Calculated properties

Ga2Te5 [I4/m], under biaxial strain of +2.4% in the (001) plane, other dimensions fixed / DD-PBE0 / theoretical direct band gap 1.617 eV; vs measured: Ga2Te5 (I4/m): smallest direct gap 1.36 eV (film, optical absorption corrected for scattering)
Zr3Mn3Co3Si2Ge [Imm2] / r²SCAN / Si–neighbour distance averaged over the 8 closest atoms 2.563 Å